Compound  Symmetry  lab value  Method  Volume [Å³ per atom]
CsAuH₃  I4/mmm  -  r²SCAN+rVV10  17.8
Cs3Ag2Ge2Cl9  Cm  -  DFT-r2SCAN  30.4
Hf₄CN₃  R3̄m  -  DFT-PBEsol  11.6
Pd₄AgCdP  P4/mmm  -  DFT-PBEsol  15.4
AuI₂Cl  C2/m  -  r²SCAN+rVV10  35.9
Ba₂BP₂  C2/m  -  DFT-r2SCAN  31.9
Ca₅Ga₂As₆  Pbam  volume 23.90 Å³/atom (diffraction)  DFT-r2SCAN  23.9
vacancy-ordered double perovskite Rb₂HfBr₆  Fm3̄m  -  r²SCAN+rVV10  32.8
B2 TiRu  Pm-3m  volume 14.42 Å³/atom (diffraction)  DFT-r2SCAN  14.5
Tc₄O₁₁F₆  P1̄  -  r²SCAN+rVV10  13.4
LiPd2B  Amm2  -  DFT-r2SCAN  12.0
Ra₄ZrSe₆  R3̄c  -  r²SCAN+rVV10  33.8
Li₂Pd₂Al  R3̄m  -  DFT-r2SCAN  13.8
LiTiNiGa  F-43m  -  r²SCAN+rVV10  12.4
ThCr2Si2-type SrCo₂P₂  I4/mmm  volume 16.71 Å³/atom (diffraction)  DFT-r2SCAN  16.5
HfCuGe  I4/mmm  -  DFT-r2SCAN  15.9
CsBiF₆  R3̄  volume 18.78 Å³/atom (diffraction)  DFT-r2SCAN  18.8
ScHfAsTe2  R3m  -  r²SCAN+rVV10  26.1
YNi4Be  P-6m2  -  r²SCAN+rVV10  12.7
Ni₃TlSnSe₂  R3̄m  -  DFT-r2SCAN  17.8
rutile TiO2  P42/mnm  volume 10.38 Å³/atom (diffraction)  DFT-r2SCAN  10.4
Ba₂Ti₂SiO₈  Pna2₁  -  DFT-r2SCAN  15.5
K2O  P-62m  K2O (Fm-3m): volume 22.22 Å³/atom (diffraction)  HSE06+D3  18.2
Hg24Pb17Se11  Cm  -  DFT-r2SCAN  28.6